compound	space group	case	theory	remark	max. atomic spin moment ms [Bohr magnetons]	observed
MgMnSSe	-	nanosheet	DFT (LDA)	not the ground state	4.673	-
ordered Ba1.5Sr0.5CoO3	No. 9	-	PBE+U	-	2.570	-
Sr2NiGaO5	Ima2	-	PBE+U	-	1.610	-
VMn5Co2O12	No. 12	-	PBE+U	-	4.040	-
NaFeF3	Cmcm	-	hybrid DFT (HSE06)	-	3.745	NaFeF3 (Pnma): ordered moment = 4.242 μB (for Fe, powder neutron diffraction)
KCa2V3O10	P4/mmm	-	DFT (r2SCAN)	-	0.000	-
VTi2HfO8	No. 65	-	DFT-PBE	-	0.837	-
VCl2	No. 12	-	r2SCAN0	-	2.509	-